Simulation summary

Crystal; Symmetry; System; Functional; Remark; Computed energy band gap [eV]; measured
nickel(II) telluride (NiTe); -; 2D sheet; N12-SX; -; 0.0; -
Ga₂Mg₂S₅; -; 2D sheet, bilayer, 0° twist, S atop Ga; MS0; -; 2.0; -
NiAs-type titanium monosulfide; -; -; HSE06 hybrid DFT; -; 0.0; -
tetragonal Al₂FeRu; No. 123; -; HSE06 hybrid DFT; -; 0.0; -
monoclinic I₂Pb₃Se₂; No. 12; -; GGA-PBEsol; -; 1.1; -
tetragonal Cu₂Ni₂RhTi; No. 115; m/n superlattice, m = 2, n = 2; r2SCAN+rVV10; -; 0.0; -
B2 CuPd; -; -; MS2; -; 0.0; band gap 0 eV (metallic, no gap)
orthorhombic AlNi₂YZr; No. 44; -; GGA-PBEsol; -; 0.0; -
tetragonal Al₂Ni₃Ta; No. 123; -; vdW-DF; -; 0.0; -
monoclinic germanium diselenide (GeSe₂); No. 14; -; r2SCAN+D3(BJ); -; 1.5; GeSe2 (amorphous): optical gap 2.25 eV
trigonal SeSnTeZn; No. 156; -; rev-vdW-DF2; -; 0.4; -
cubic discandium carbide (Sc₂C); No. 227; -; MGGAC; doubtful: so small a gap may close between the k-points; 0.1; -
scandium(III) selenide (Sc₂Se₃); -; 2D sheet; HSE06+D3; -; 2.3; -
Ti4Mn3Rh; P4/mmm; -; PBEsol+DMFT; -; 0.0; -
MoMnCoGa; F-43m; -; r2SCAN meta-GGA; doubtful; 0.0; -
trigonal BiGaGeSe; No. 156; -; PBEsol+D3; doubtful: the result may owe much to the strain of another method's geometry; 0.3; -
trigonal Ag₂LiSb₂Yb; No. 164; -; HSE06 hybrid DFT; -; 0.0; -
trigonal AlAsCsH; No. 156; -; HSE06 hybrid DFT; -; 2.7; -
La2PdPtGa2N2; P-4m2; 1 + 1 superlattice; BEEF-vdW; -; 0.0; -
CoNiCu2; Imm2; -; GGA-PBEsol; -; 0.0; -
A15 AlV₃; -; -; PBEsol+DMFT; -; 0.0; band gap 0 eV (A15, a metal, no gap)
orthorhombic AsBaCaCu₂Sb; No. 51; m/n superlattice, m = 1, n = 1; rMS-RPBEl; -; 0.0; -
hexagonal LaCmCl₆; No. 174; -; HSE06 hybrid DFT; -; 5.6; -
trigonal AlGa₂InS₂Se₂; No. 156; m/n superlattice, m = 2, n = 2; r2SCAN+D3(BJ); -; 1.3; -
rhombohedral HNbS₂; No. 160; -; rVV10; -; 1.6; -
NbRuCoAl; F-43m; -; HSE06 hybrid DFT; -; 0.0; -
WMoAs2Br2; P3m1; -; GW (G0W0@HSE06); -; 1.1; -
CVMo; P-3m1; 4 + 4 superlattice; v2-sregTM; -; 0.0; CVMo (hexagonal): band gap 0 eV (a metal, no gap)
hexagonal B₄NbTa; No. 191; m/n superlattice, m = 1, n = 1; r2SCAN meta-GGA; -; 0.0; -
monoclinic copper germanium selenide (Cu₂GeSe₃); No. 9; -; DFT-LDA; -; 0.0; band gap 0.81 eV (300 K, optical absorption edge)
monoclinic CuPdSe₄; No. 10; -; HSEsol; -; 0.0; -
monoclinic NiPtTa; No. 12; m/n superlattice, m = 2, n = 2; vdW-DF3-opt2; -; 0.0; -